{"compound": "rhombohedral CaHg₆F₈", "space_group": "R-3m", "method": "hybrid DFT (HSE06)", "theoretical direct gap Eg^dir [eV]": 3.64}
{"compound": "trigonal Be₂As₂O₇", "space_group": "P-31m", "method": "hybrid DFT (HSE06)", "theoretical direct gap Eg^dir [eV]": 3.58}
{"compound": "LiYS2", "space_group": "Cm", "method": "hybrid DFT (HSE06)", "theoretical direct gap Eg^dir [eV]": 1.01}
{"compound": "hexagonal La2O2S", "space_group": "P-3m1", "method": "hybrid DFT (HSE06)", "theoretical direct gap Eg^dir [eV]": 4.42}
{"compound": "tetragonal lithium aluminium hydride", "space_group": "I-4", "method": "hybrid DFT (HSE06)", "theoretical direct gap Eg^dir [eV]": 6.96}
{"compound": "orthorhombic potassium tin iodide", "space_group": "Pnma", "method": "hybrid DFT (HSE06)", "theoretical direct gap Eg^dir [eV]": 1.49, "theoretical band gap with SOC [eV]": 1.25}
{"compound": "rhombohedral NaRhTe₂", "space_group": "R-3m", "method": "hybrid DFT (HSE06)", "theoretical direct gap Eg^dir [eV]": 1.30}
{"compound": "monoclinic LiMnGeF₇", "space_group": "P2", "method": "hybrid DFT (HSE06)", "theoretical direct gap Eg^dir [eV]": 4.34}
{"compound": "rhombohedral Sc₃Al(BO₃)₄", "space_group": "R32", "method": "DFT (r2SCAN)", "theoretical direct gap Eg^dir [eV]": 4.27}
{"compound": "tetragonal Cs₂AgAuBr₆", "space_group": "I4/mmm", "method": "hybrid DFT (HSE06)", "theoretical direct gap Eg^dir [eV]": 0.96}
{"compound": "tetragonal Cs₂AlHF₄", "space_group": "P4/mmm", "method": "hybrid DFT (HSE06)", "theoretical direct gap Eg^dir [eV]": 6.28}
{"compound": "rhombohedral La₂NiPtO₆", "space_group": "R-3", "method": "DFT (r2SCAN)", "theoretical direct gap Eg^dir [eV]": 2.01}
{"compound": "CoHBO3", "space_group": "Cc", "method": "DFT (r2SCAN)", "theoretical direct gap Eg^dir [eV]": 2.17}
{"compound": "trigonal manganese bromide", "space_group": "P-3m1", "method": "r2SCAN+U+rVV10", "theoretical direct gap Eg^dir [eV]": 3.67, "measured": "MnBr2 (P-3m1): band gap = 4.4 eV (film, 1 layer, 1.7 K, scanning tunnelling spectroscopy)"}
{"compound": "corundum-type Mg₄Nb₂O₉", "method": "hybrid DFT (HSE06)", "theoretical direct gap Eg^dir [eV]": 5.38, "density ρ [g/cm^3]": 4.41, "energy above the convex hull of competing phases [meV/atom]": -21}
{"compound": "double perovskite Ba₂ErRuO₆", "method": "DFT (r2SCAN)", "remark": "4f levels left out", "theoretical direct gap Eg^dir [eV]": 1.11}
{"compound": "monoclinic Cs₂LiAuCl₆", "space_group": "C2/m", "method": "hybrid DFT (HSE06)", "theoretical direct gap Eg^dir [eV]": 1.90}
{"compound": "tetragonal Cu₂Mn₂OTe₂", "space_group": "I4/mmm", "method": "DFT (r2SCAN)", "theoretical direct gap Eg^dir [eV]": 0.55}
{"compound": "monoclinic ordered Ba₀.₅Sr₀.₅HgO₂", "space_group": "C2/m", "method": "hybrid DFT (HSE06)", "theoretical direct gap Eg^dir [eV]": 4.04}
{"compound": "hexagonal lead(II) sulfide", "space_group": "P-62m", "method": "DFT (PBE)", "theoretical direct gap Eg^dir [eV]": 1.24, "measured": "PbS (rocksalt, Fm-3m): smallest direct gap = 0.41 eV (300 K, direct)"}
{"compound": "monoclinic RbSc₂SbS₅", "space_group": "C2/m", "method": "hybrid DFT (HSE06)", "theoretical direct gap Eg^dir [eV]": 2.15}
{"compound": "Bi3O4Br", "space_group": "P2/c", "method": "hybrid DFT (HSE06)", "theoretical direct gap Eg^dir [eV]": 3.49}
{"compound": "spinel Y₂CdS₄", "method": "DFT (r2SCAN)", "theoretical direct gap Eg^dir [eV]": 1.57}
{"compound": "rhombohedral AlSbF₆", "space_group": "R-3", "method": "hybrid DFT (HSE06)", "theoretical direct gap Eg^dir [eV]": 6.03}